Calculated properties

YInF<sub>6</sub> [P-1]; HSE06; theoretical lowest direct bandgap: 7.01 eV
Ca2ReTcO6 [P21/c], transition: Curie; r2SCAN linear response; linear-response Curie–Weiss temperature Θ<sub>CW</sub>: -807 K; magnon bandwidth from linear-response theory: 215 meV
LaTiSbO<sub>6</sub> [P312]; r2SCAN; theoretical lowest direct bandgap: 3.59 eV
HgIBr (mercury(II) bromide iodide) [P2<sub>1</sub>3]; r2SCAN+rVV10; theoretical density: 5.93 g/cm3; energy relative to competing phases: 55 meV per atom; cohesive energy E<sub>c</sub>: 1.61 eV per atom
rutile hafnium oxide; r2SCAN; total magnetic moment per atom: 0.00 Bohr magnetons per atom
Ca<sub>6</sub>Rh [R-3]; r2SCAN+rVV10; theoretical density: 2.17 g/cm3; energy relative to competing phases: 14 meV per atom; cohesive energy E<sub>c</sub>: 2.88 eV per atom; N(E<sub>F</sub>): 0.73 per eV per atom
K2FeSiO4 [Pc]; r2SCAN; ΔE<sub>f</sub>: -2.22 eV per atom
LiCoWCl<sub>6</sub> [P321]; r2SCAN+U+rVV10; ΔE<sub>f</sub>: -1.25 eV per atom
NiCoTe<sub>2</sub> [P-3m1]; r2SCAN; bulk modulus B: 68 GPa
Mo<sub>2</sub>FeBe<sub>3</sub> [P6<sub>3</sub>/mmc]; r2SCAN; volume: 11.0 Å3/atom
BeThO3 [Pm-3m]; HSE06; theoretical lowest direct bandgap: 4.02 eV
Y<sub>2</sub>In<sub>3</sub>N<sub>5</sub> [Cmc2<sub>1</sub>]; r2SCAN; theoretical density: 5.96 g/cm3; energy relative to competing phases: 99 meV per atom; cohesive energy E<sub>c</sub>: 4.68 eV per atom
CsCr3S3 [P63/m], transition: Néel; PBE force theorem, mean field; mean-field Néel temperature from the magnetic force theorem: 868 K
GdCuAs<sub>2</sub> [I4/mmm]; r2SCAN; total magnetic moment per atom: 0.00 Bohr magnetons per atom
inverse spinel cobalt ferrite [Imma]; r2SCAN+U; largest local moment: 3.96 Bohr magnetons; saturation magnetization: 0.47 T; FM stabilisation energy against the most favourable competing order: -206 meV per magnetic atom; vs experiment: CoFe2O4 (spinel, Fd-3m): saturation magnetisation 0.53 T (saturation)
TlPaSe<sub>3</sub> [Pm-3m]; r2SCAN+rVV10; ΔE<sub>f</sub>: -1.15 eV per atom
NaCrTe2 [P-3m1]; r2SCAN; largest local moment: 3.22 Bohr magnetons; saturation magnetization: 0.00 T; FM stabilisation energy against the most favourable competing order: -1 meV per magnetic atom; vs experiment: saturation moment per atom 0.65 μB (single crystal, in a saturating field, 2 K, SQUID magnetometry)
SrLaCuFeO<sub>5</sub> [P4mm]; r2SCAN+U; volume: 13.1 Å3/atom
RbMnCl<sub>3</sub> (rubidium manganese trichloride) [Pm-3m]; r2SCAN; ΔE<sub>f</sub>: -1.92 eV per atom; vs experiment: RbMnCl3 (hexagonal, hexagonal BaTiO3 type, P63/mmc): formation enthalpy -224.7 kcal/mol (298 K, solution calorimetry)
CaVHO<sub>2</sub> [P4/mmm]; r2SCAN fit to orders; width of the magnon spectrum from mapping the energies of magnetic orders onto a spin model: 173 meV; Curie-Weiss temperature from energy mapping: -668 K; magnon velocity v<sub>m</sub> by energy-mapping analysis: 66.9 km/s
FeOCl·2H<sub>2</sub>O [P1]; r2SCAN; total magnetic moment per atom: 0.00 Bohr magnetons per atom
NaBaBi [P-62m]; r2SCAN+rVV10; theoretical band-gap energy: 0.88 eV
Ca<sub>2</sub>BCN [Cm]; r2SCAN+rVV10; theoretical density: 2.73 g/cm3; energy relative to competing phases: -33 meV per atom; cohesive energy E<sub>c</sub>: 5.47 eV per atom
MgNi3B2 [P6222]; linear response in PBEsol; total EPC strength: 0.10
RbLa(O<sub>2</sub>)<sub>2</sub> [I-42d]; HSE06; volume: 18.5 Å3/atom
TlPdF<sub>3</sub> [Fd-3m]; r2SCAN; volume: 17.6 Å3/atom
Ba<sub>2</sub>PtH<sub>6</sub> [Cmce]; r2SCAN; volume: 14.5 Å3/atom
Ti8Co16Ga3Ge4C2 [R-3m]; r2SCAN; ΔE<sub>f</sub>: -0.37 eV per atom
LiMn<sub>2</sub>Cl<sub>6</sub> [Fdd2]; r2SCAN+U; total magnetic moment per atom: 1.00 Bohr magnetons per atom
P4Se2S2 [Cmc21]; r2SCAN+D4; theoretical density: 2.61 g/cm3; energy relative to competing phases: 61 meV per atom
RbScOsO6 [P312]; r2SCAN; theoretical band-gap energy: 1.71 eV
cristobalite-type boron arsenate; r2SCAN; ΔE<sub>f</sub>: -1.82 eV per atom